Simulation summary

According to DFT (PBEsol), RbKZnO₂ in I4mm has a cell volume per atom of 21.3 A^3/atom. According to r2SCAN meta-GGA, Al3BP4 in P-4m2 has a cell volume per atom of 18.2 A^3/atom. At the LAK level, ZnPd₂In in Fm-3m shows a cell volume per atom of 16.9 A^3/atom. According to HSE06+D3(BJ), Sn₃S₂Se₄ in P3m1 has a cell volume per atom of 23.6 A^3/atom. According to PET-OMat-S+D3(BJ) (machine-learned potential), HfS2 in C2/m has a cell volume per atom of 21.5 A^3/atom. At the DFT (PBEsol) level, TiZrSb in I4/mmm shows a cell volume per atom of 20.3 A^3/atom. At the r2SCAN+rVV10 level, FeSi2 in Fm-3m (-0.5% biaxial strain in the (111) plane) shows a cell volume per atom of 12.6 A^3/atom. Measurements on unstrained FeSi2 (P4/mmm) find a volume of 12.47 Å³/atom (diffraction). At the r2SCAN meta-GGA level, Ba₃SrAg₄Se₆ in Cm shows a cell volume per atom of 27.9 A^3/atom. According to DFT-LDA, K₂MgH₃F in Immm ((001) plane strained biaxially by +1%) has a cell volume per atom of 14.6 A^3/atom. According to DFT (PBEsol), NaInSi in P4/nmm has a cell volume per atom of 24.2 A^3/atom. According to r2SCAN meta-GGA, In₄GaPAs₄ in Imm2 (ε_[010] = -1.6%, uniaxial) has a cell volume per atom of 26.5 A^3/atom. According to DFT (PBEsol), BaCu₂HfS₄ in I222 (ε_[100] = +1.2%, uniaxial) has a cell volume per atom of 22.8 A^3/atom. At the rev-vdW-DF2 level, Zr₂Ni₂Sn in Cmmm shows a cell volume per atom of 17.5 A^3/atom. In experiments on Zr2Ni2Sn (P4/mbm), the volume is 17.05 Å³/atom (diffraction). According to GAM, Sn4Si3C in P3m1 (+0.75% biaxial strain in the (0001) plane) has a cell volume per atom of 25.6 A^3/atom. According to r2SCAN meta-GGA, ordered Sn₀.₂₅Si₀.₇₅ in Cmcm ((100) plane strained biaxially by -2.25%) has a cell volume per atom of 22.7 A^3/atom. At the MACE-MPA-0 (machine-learned potential) level, YCr₂SiP in I4mm (remark: not the ground state) shows a cell volume per atom of 15.5 A^3/atom.